DFT results

At the HSE06@PBE level, ordered W0.5Mo0.5O2 [P-6m2] shows a computed VBM–CBM gap of 1.22 eV.

According to DFT-LDA, TiWO4 [Cmmm] (+3.6% uniaxial strain along [100], other dimensions held) has a computed VBM–CBM gap of 0.00 eV.

At the r²SCAN level, Pd5CdAs [P4/mmm] (-2.25% uniaxial strain along [001]) shows a computed VBM–CBM gap of 0.00 eV.

At the PBE0 level, Al2AgCuSe4 [I-4] (+2% biaxial strain in the (001) plane) shows a computed VBM–CBM gap of 2.80 eV.

At the vdW-DF-C09 level, A-site-ordered perovskite calcium copper ruthenate shows a computed VBM–CBM gap of 0.00 eV.

At the HSEsol level, a freestanding sheet of InScSb2S6 shows a computed VBM–CBM gap of 1.53 eV.

At the HSE level, SnSi3CGe3 [Cm] shows a computed VBM–CBM gap of 0.68 eV.

According to HSE06@PBE, K2S2O4ClF [Pm] has a computed VBM–CBM gap of 2.77 eV.

According to PBE0, InScLu2N4 [I-4m2] has a computed VBM–CBM gap of 2.48 eV.

According to GLLB-SC, Ge5SiN8 [F-43m] (-1% biaxial strain in the (001) plane) has a computed VBM–CBM gap of 3.68 eV.

At the GW (G0W0@PBE) level, Ba2ZrTiO6 [Fm-3m] (+1% uniaxial strain along [001]) shows a computed VBM–CBM gap of 3.87 eV. When unstrained Ba2ZrTiO6 (alloy, Pm-3m) is measured, the band gap is 3.3 eV (diffuse reflectance).

At the WC level, Mo3TaTi2 [Cmmm] shows a computed VBM–CBM gap of 0.00 eV.